## LiBH4 (P42/n)
r2SCAN results
formation energy per atom: -0.4 eV per atom
expt.: LiBH4 (Pnma): formation enthalpy -190.8 kJ/mol (298 K)

## RbMn2AsTe (I4mm)
derived from the RPA on the spins' coupling (on r²SCAN+U's orbitals) results
E_FM − E_AFM for the lowest antiparallel configuration (RPA): 287 meV per magnetic atom

## AlN (P3m1)
r2SCAN results
formation energy per atom: -1.4 eV per atom
expt.: AlN (P63mc): formation enthalpy -318 kJ/mol (298 K, Kubaschewski thermochemical tables)

## CdAuS2 (P-1)
r2SCAN results
formation energy per atom: -0.4 eV per atom

## CoRhGe (Cmcm)
r2SCAN results
total magnetic moment per atom: 0.0 μB/atom

## MgMn2Zn (Fm-3m)
r2SCAN results
magnetisation with non-collinear order allowed: 0.74 T
energy gain of the most stable spin configuration, collinear or otherwise, over ferromagnetic alignment: 91 meV per magnetic atom

## CoFeSe3 (R3c)
r²SCAN+rVV10 results
total magnetic moment per atom: 0.0 μB/atom

## MgAuScSiS4 (P1)
r²SCAN+rVV10 results
average volume per atom: 20 Å³ per atom

## Mn2Te2Se (P63/mmc)
HSE06+D3 results
average volume per atom: 22 Å³ per atom

## GeSi2N4 (P21/m)
r2SCAN results
total magnetic moment per atom: 0.0 μB/atom

## Pd3Te (I-4)
r2SCAN results
remark: the crystal is unstable
exothermicity of reaction with solid S: 0.95 eV per S atom

## Zr2FeN (P63/mmc)
r2SCAN results
calculated density: 6.90 g/cm^3
decomposition energy ΔE_d (compound minus competing phases): 290 meV/atom
crystal binding energy relative to isolated atoms: 6.00 eV per atom
density of states at the Fermi level: 0.41 per eV per atom

## Nb2MnAl5 (P-4m2)
r2SCAN results
total magnetic moment per atom: 0.0 μB/atom

## LaTa5N4 (Cmcm)
r2SCAN results
formation energy per atom: -1.1 eV per atom

## Fr2Nd2MgCdPo6 (P21/m)
r²SCAN+rVV10 results
average volume per atom: 41 Å³ per atom

## V4N5 (I4/m)
r2SCAN results
formation energy per atom: -1.1 eV per atom

## Ce3EuErN5 (R3m)
r2SCAN results
formation energy per atom: -1.7 eV per atom

## Co2In2Si3 (R-3m)
r2SCAN results
formation energy per atom: -0.3 eV per atom

## Sr3CoNbN4 (Pnna)
r2SCAN results
formation energy per atom: -0.9 eV per atom

## MnVO2 (R-3m)
r2SCAN results
largest atom-resolved magnetic moment: 4.07 Bohr magnetons
saturation magnetisation μ_0M_s: 0.00 T
ferromagnetic stabilization energy relative to the lowest competing magnetic order: -238 meV per magnetic atom

## GdZrO4 (P-1)
r2SCAN results
formation energy per atom: -3.4 eV per atom

## FePd2Be2 (I4/mmm)
a learned potential, on a structure that the potential relaxed and DFT didn't results
equilibrium volume V_0 from ML force field relaxation only (no DFT relaxation): 12.33 Å³ per atom
energy of formation ΔE_f from a machine-learned interatomic potential at the geometry optimized with that potential rather than DFT: -0.077 eV per atom
MLIP energy above competing phases (MLIP-relaxed structure, no DFT relaxation): 428 meV/atom

## Sr2O(O3) (P42)
r2SCAN results
average volume per atom: 21 Å³ per atom
expt.: Sr2O(O3) (I4/mmm): volume 13.76 Å³/atom (diffraction)

## MoReOs8 (Amm2)
r2SCAN results
G-modulus: 250 GPa
elastic modulus (E): 622 GPa

## Cu2Ta2Se5 (P2)
r²SCAN+rVV10 results
largest atom-resolved magnetic moment: 0.20 Bohr magnetons
saturation magnetisation μ_0M_s: 0.00 T
abs((N_↑ − N_↓)/(N_↑ + N_↓)) at E_F: 0.00 %
ferromagnetic stabilization energy relative to the lowest competing magnetic order: -5 meV per magnetic atom

## Be7BO7N (P3m1)
r2SCAN results
average volume per atom: 7 Å³ per atom

## IrSb2O5 (Pc)
r²SCAN+rVV10 results
average volume per atom: 12 Å³ per atom

## Na3Os2Sb5 (P-1)
r2SCAN results
average volume per atom: 25 Å³ per atom

## SrLaFeTiSiN3 (P4/nmm)
r2SCAN results
decomposition energy ΔE_d (compound minus competing phases): 15 meV/atom
density of states at the Fermi level: 0.16 per eV per atom

## Er8Lu4C9 (I-42d), treated as non-magnetic
r2SCAN results
formation energy per atom: -0.5 eV per atom

## NaFeCr4S8 (F-43m)
r2SCAN results
largest atom-resolved magnetic moment: 3.59 Bohr magnetons
saturation magnetisation μ_0M_s: 0.31 T
ferromagnetic stabilization energy relative to the lowest competing magnetic order: -92 meV per magnetic atom

## CaV2P2 (I4/mmm)
r2SCAN results
average volume per atom: 17 Å³ per atom